Simulation summary

Compound & Symmetry & Case & experiment & Functional & Remark & Result \\
\hline
Ag2TeCl6 & R-3 & - & - & rev-vdW-DF2 & - & volume 25.3 Å³ per atom \\
VCu3Se2Te2 & No. 160 & - & - & SCAN+rVV10 & doubtful: it includes the strain energy of another functional's geometry & energy relative to the Cmm2 order 2.688 meV/atom \\
Cu3FeMg2 & No. 166 & - & - & TASK & not the ground state & net moment 0.48 μB per atom \\
CuAlSiTe4 & I-4 & - & - & GGA-PBEsol & doubtful & mean electronic relative permittivity 10.93; long-wavelength refractive index (mean over directions) 3.305 \\
CdAgSbS4 & No. 82 & - & - & EV93 & - & hole mass (harmonic mean over directions) 1.179 m_e \\
PtHf2S2Se4 & No. 8 & +2% strain along the [001] axis, no transverse cell relaxation & - & GW (G0W0@PBEsol) & - & calculated smallest direct gap 1.614 eV \\
ZrMg2GeO6 & No. 146 & - & - & r²SCAN & - & density 4.878 g/cm³; mean distance to the nearest neighbour 1.951 Å; lattice constant a 5.133 Å; lattice constant c 13.81 Å; mean distance from the Ge site to its 6 nearest neighbours 1.924 Å \\
PdNiCo2 & No. 11 & - & - & PBEsol+DMFT & - & largest lasting moment of a d shell in the paramagnet 1.226 μB; largest instantaneous moment of a d shell 1.761 μB; mass enhancement of the quasiparticles 3.040 \\
beta-As2Te3 & No. 166 & uniaxial strain ε = +0.8% along [0001] & unstrained As2Te3 (C2/m): volume 28.45 Å³/atom (diffraction) & rev-vdW-DF2 & - & volume 28.2 Å³ per atom \\
YFeC2 & Amm2 & - & - & GGA-PBEsol & - & density of states within about 0.2 eV of the Fermi level 0.581 states/eV per atom; mean Fermi velocity 2.058 10⁵ m/s; spin polarisation near the Fermi level -21.43 %; shear modulus (Hill average) 85.96 GPa; Young's modulus (Hill average) 222.0 GPa; largest spin moment on one atom 0.692 μB \\
Cd3Mg2Se5 & Imm2 & - & - & GGA-PBEsol & - & volume 27.4 Å³ per atom \\
Sn3S & No. 25 & ε_biax = +3% in the (001) plane, all other strains zero & - & SCAN & doubtful: the k-mesh, or the interpolation on it, may be too coarse & density of states within about 0.2 eV of the Fermi level 0.369 states/eV per atom; mean Fermi velocity 8.224 10⁵ m/s \\
Zr3Mg5 & No. 139 & -4.5% isotropic strain within the (001) plane & - & MS-PBEl & - & density of states within about 0.2 eV of the Fermi level 0.875 states/eV per atom; energy relative to the unstrained cell 19.82 meV/atom; mean in-plane stress, positive in tension -3.930 GPa \\
GaFe3Ge2 & No. 191 & - & - & LDA & doubtful: it includes the strain energy of another functional's geometry & energy of formation -0.25 eV per atom \\
VSrF6 & No. 225 & - & - & GGA-PBEsol & - & energy of formation -3.29 eV per atom \\
B-Ta2O5 & - & uniaxial strain ε = -1.5% along [100] & - & HSE & - & longest distance from Ta to its first shell of neighbours 2.166 Å; mean transverse strain 0.421 % \\
CoSr2O3H & No. 71 & - & - & rMS-RPBEl & doubtful: it includes the strain energy of another functional's geometry & energy of formation -1.70 eV per atom \\
HgZn3Cu4Zr8 & No. 71 & - & - & GGA-PBEsol & - & volume 17.6 Å³ per atom \\
B3 BeS & - & -2% isotropic strain within the (001) plane & - & SevenNet-l3i5 (machine-learned potential) & - & energy relative to the unstrained cell 5.088 meV/atom; mean in-plane stress, positive in tension -2.861 GPa \\
Pd2Ru3Sc6 & No. 71 & - & - & r²SCAN & - & volume 18.0 Å³ per atom \\
YCo5 & P6/mmm & - & a = 4.945, c = 3.968 Å (CaCu5-type hexagonal, powder, 290 K, neutron diffraction), density 7.69 g/cm³ (approximate) & GGA-PBEsol & - & lattice constant a 4.829 Å; lattice constant c 3.891 Å; density 8.105 g/cm³; mean distance to the nearest neighbour 2.459 Å; shortest distance from Co to its first shell of neighbours 2.393 Å; longest distance from Co to its first shell of neighbours 2.415 Å \\
orthorhombic VInO4 & - & under an applied pressure of 10 GPa & VInO4 (Cmcm) at ambient pressure: volume 13.53 Å³/atom (diffraction) & r²SCAN & - & volume 12.1 Å³ per atom \\
GaCu2CoSc4 & No. 166 & -2.4% isotropic strain within the (10-10) plane & - & HSE & - & density of states within about 0.2 eV of the Fermi level 0.475 states/eV per atom; energy relative to the unstrained cell 10.47 meV/atom; mean in-plane stress, positive in tension -4.152 GPa \\
Pd2Pt2Ca2P3 & No. 119 & - & - & r2SCAN+SOC & - & density of states within about 0.2 eV of the Fermi level 0.385 states/eV per atom \\
WIr3O8 & No. 71 & - & - & TM & doubtful: it includes the strain energy of another functional's geometry & energy of formation -1.09 eV per atom \\
brookite TiO2 & - & ε_biax = +1.5% in the (001) plane, all other strains zero & - & Buckingham (force field) & - & energy relative to the unstrained cell 6.187 meV/atom; mean in-plane stress, positive in tension 6.072 GPa \\
AgC2N3 & No. 63 & - & - & r2SCAN+D3(BJ) & - & density 3.550 g/cm³; mean distance to the nearest neighbour 1.333 Å; lattice constant a 3.420 Å; lattice constant b 5.923 Å; mean distance from the Ag site to its 2 nearest neighbours 2.054 Å \\
AlInSc3N5 & No. 160 & - & - & HSEsol & - & calculated smallest direct gap 2.772 eV \\
W2CoNi2Si4 & P3m1 & - & - & PET-OMat-S (machine-learned potential) & - & energy of formation -0.03 eV per atom \\
Ga3NbAl4 & No. 139 & - & - & PET-OMat-S (machine-learned potential) & - & volume 17.2 Å³ per atom \\
FeCo2InN & P4/mmm & - & - & GGA-PBEsol & - & elastic constant C13 124.0 GPa; elastic constant C33 334.9 GPa; elastic constant C44 79.04 GPa; largest spin moment on one atom 1.539 μB; Poisson's ratio (Hill average) 0.295; longitudinal speed of sound in a polycrystal 5.986 km/s \\
Cu4PdSr & No. 187 & +0.75% isotropic strain within the (0001) plane & - & r²SCAN & - & energy relative to the unstrained cell 0.675 meV/atom; mean in-plane stress, positive in tension 1.038 GPa \\